Calculated properties

InSbSe3, neutral Se-on-Sb antisite defect (Se_Sb) in a sheet, 20-site supercell, all Δμ = 0 relative to the elemental phases by PBEsol → E_f 1.21 eV
NbMoN2 (P3m1), neutral O interstitial defect (O_i), supercell of 32 atoms by PBE → DOS near E_F (about ±0.4 eV) 0.337 states/eV per atom
Pb2Sc2Se5 (P-3m1), substitutional P impurity at the Se site (P_Se) (next to 3 Sc), site fraction 1/20 by rev-vdW-DF2 (remark: doubtful: the moment doesn't fit the electron count, so bands are partly filled on this k-mesh) → total spin magnetic moment of the cell 0.782 μB, highest spin magnetic moment among all atomic sites 0.208 μB
Ga2AlSb3 (Imm2), (100) surface, 6.5 Å thick film by PBEsol+D3(BJ) → work function 4.66 eV
ZrO2 (Pca21), (100) surface, 7.9 Å thick film by PBE → electron affinity (EA) 3.82 eV; vs measured: ZrO2 (phase not stated): electron affinity 2.4 eV
BiSeCl (Pnma), (001) surface, 11.2 Å thick film by PBE+D4 → calculated band gap 1.71 eV
TaTiPN (I-4m2) by r2SCAN+rVV10 → DOS near E_F (about ±0.4 eV) 0.606 states/eV per atom
SiGeO4 (I41md) by LDA → formation energy -2.61 eV atom⁻¹
Sr2TiNbO6 (I4/m), neutral O vacancy (6-fold site), 30-atom cell, from the pure elements by MACE-MPA-0 (machine-learned potential) → E_f 5.96 eV
MoSeTe (P-3m1) by r2SCAN+D3(BJ) → cell length a 3.418 angstrom, c 13.56 angstrom, crystallographic density D_x 7.323 g/cm³, ⟨d_NN⟩ 2.598 angstrom, average layer spacing d_avg 6.782 angstrom
WSeTe, substitutional As impurity at the Te site (As_Te) in a sheet, site fraction 1/12 by PBE → calculated largest gap near E_F 1.299 eV, calculated HOMO-LUMO gap 0.000 eV
MgZn4O5 (R3m), neutral Zn vacancy (site 2 of 4), 30-atom cell by LDA (remark: doubtful: the moment doesn't fit the electron count, so bands are partly filled on this k-mesh) → total spin magnetic moment of the cell 1.89 μB, highest spin magnetic moment among all atomic sites 0.378 μB
Hf2Au (I4/mmm), (110) surface, 4.5 Å film by PBE → work function 3.94 eV
Si3GeC4 (P-43m) by r2SCAN+D3(BJ) → average volume per atom 10.7 Å3/atom
B20 NiSi by r2SCAN+rVV10 (remark: doubtful: it includes the strain energy of another functional's geometry) → formation energy -0.39 eV atom⁻¹; vs measured: NiSi (Pnma): formation enthalpy -86.3 kJ/mol
Sn3Se3S2O, 2D slab by PBEsol → ΔE_mix vs. isostructural 2D Sn3Se4S2 and 2D Sn3S2O4 45.87 meV/atom
Ga2AlInO6 (R3) by PBEsol → average volume per atom 10.2 Å3/atom
In6N5P (P3m1), substitutional Sn impurity at the In site (Sn_In) (site 6 of 6), 5.56% Sn substitution by PBEsol → DOS near E_F (about ±0.4 eV) 0.095 states/eV per atom
LaAgAl3 (I4mm), substitutional Si impurity at the Al site (Si_Al) (5-fold site), site fraction 1/27 by r²SCAN (remark: doubtful) → substitution energy -0.12 eV
In2GaNSb2 (I-4m2), (100) surface, 6.1 Å film by PBE+D3 (remark: doubtful: the cell's symmetry or starting geometry may have kept it from a lower structure) → work function 4.31 eV
Na3LiAl4O8 (C2) by PBEsol → crystallographic density D_x 2.664 g/cm³, ⟨d_NN⟩ 1.869 angstrom, cell length a 7.613 angstrom, unit-cell edge length b 7.393 angstrom, c 6.907 angstrom, interaxial angle β in the conventional cell 90.02 degrees
Cd8S5Se3 (P3m1), substitutional Br impurity at the S site (Br_S) (site 3 of 5), site fraction 1/15 by r²SCAN → cell length a 4.248 angstrom, c 27.74 angstrom, average distance from the impurity site to the 4 nearest atoms 2.894 angstrom, relative change in volume per atom 1.724 %
TiTaCo6 (P4/mmm), Hf substituting for Ta, 1 in 4 by LDA → DOS near E_F (about ±0.4 eV) 1.222 states/eV per atom
Nb3Ir (Pm-3n), neutral C interstitial, 32-atom cell, Nb-rich by PBEsol → E_f 1.82 eV